Calculated properties

| formula | space group | system | theory | remark | calculated direct band gap [eV] | experimental value |
|---|---|---|---|---|---|---|
| CsH3Cu2S2O10 | C2/m, no. 12 | - | B3PW91 | doubtful: the k-points may have missed a band edge, or a crossing of bands | 0.936 | - |
| triclinic rubrene (C42H28) | P-1, no. 2 | - | rVV10 | doubtful: the cell isn't fully relaxed | 1.201 | band gap 2.9 eV (lower end of the quoted range of measured gaps) |
| B8N2AsP3Sb2 | C2, no. 5 | - | LDA | - | 1.185 | - |
| C24H16F4I2N2 | P-1, no. 2 | - | MS-PBEl | - | 3.492 | - |
| GaO | Imm2 | - | HSE12s | - | 2.915 | - |
| BN | F-43m | +2% biaxial strain in the (111) plane, other dimensions held | PBE0 | - | 10.87 | BN (hexagonal layered, P63/mmc): smallest direct gap 6.36 eV (film, 300 K, photocurrent excitation spectroscopy) |
| MgZn3SeTe3 | Amm2 | - | HSE06 | - | 1.607 | - |
| Ge3O4 | Pbam | +1.12% shear strain between [100] and [010] | PBEsol | - | 1.537 | - |